DFT results

At the PBEsol level, Ti2AlC MAX phase (P63/mmc) shows an intrinsic resistivity at 300 K of 11.3 uOhm cm. Measurements on it find a resistivity of 23 μΩ cm (300 K).
According to PBEsol, β-Sn (I41/amd) (+0.8% biaxial strain in the (001) plane) has an intrinsic resistivity at 300 K of 9.9 uOhm cm. In experiments on unstrained Sn (body-centred tetragonal, I41/amd), the resistivity is 11.5 μΩ cm (298 K).
At the r2SCAN level, B2 ScAg shows an intrinsic resistivity at 300 K of 19.2 uOhm cm.
At the PBEsol level, intermetallic NbRuPtTi (P4mm) shows an intrinsic resistivity at 300 K of 29.5 uOhm cm.
According to r2SCAN, niobium(IV) carbide (P6₃/mmc) has an intrinsic resistivity at 300 K of 36.0 uOhm cm. Experiment gives NbC (Fm-3m) a resistivity of 19 μΩ cm.
At the PBEsol level, tantalum titanium carbide (TaTiC₂) (P4/nmm) (2:2 superlattice) shows an intrinsic resistivity at 300 K of 16.1 uOhm cm.
At the PBEsol level, hafnium titanium carbide (HfTi₂C₃) (P-3m1) shows an intrinsic resistivity at 300 K of 13.9 uOhm cm.
According to PBEsol, Ti2C (R-3m) has an intrinsic resistivity at 300 K of 24.2 uOhm cm.
At the r2SCAN level, tantalum molybdenum nitride (TaMoN) (R3m) shows an intrinsic resistivity at 300 K of 49.8 uOhm cm.
At the PBEsol level, AlB2-type yttrium diboride shows an intrinsic resistivity at 300 K of 12.9 uOhm cm. Experiment gives YB2 (P6/mmm) a resistivity of 39 μΩ cm (300 K).
According to PBEsol, lanthanum gold germanide (LaAuGe) (P6₃mc) (-1.5% equibiaxial strain in (0001)) (remark: doubtful) has an intrinsic resistivity at 300 K of 98.0 uOhm cm.
According to PBEsol, tantalum hafnium carbide (TaHfC₂) (P-3m1) has an intrinsic resistivity at 300 K of 33.3 uOhm cm.